Computed values

According to AM05, TiMo3N4 (space group P-6m2) has a DOS within ~0.4 eV of E_F of 0.435 states/eV per atom. At the DFT-PBEsol level, HfGeSi2O8 (space group No. 25) shows a cell parameter a of 6.246 Å, a lattice constant b of 6.256 Å and a length of lattice vector c of 5.777 Å. According to DFT (LDA), Ga on the Si site (site 6 of 7) in Ge3Si7 (space group No. 8) (substitution level 1/21) (remark: doubtful) has a substitution energy E_sub of 0.47 eV. At the DFT-PBE level, D024 HfPd3 shows a cell parameter a of 5.660 Å, a length of lattice vector c of 9.289 Å, a density ρ of 12.83 g/cm³, an average nearest-neighbour interatomic distance of 2.816 Å and a shortest interatomic distance of 2.792 Å. Measurements on it find a = 5.595, c = 9.192 Å (diffraction).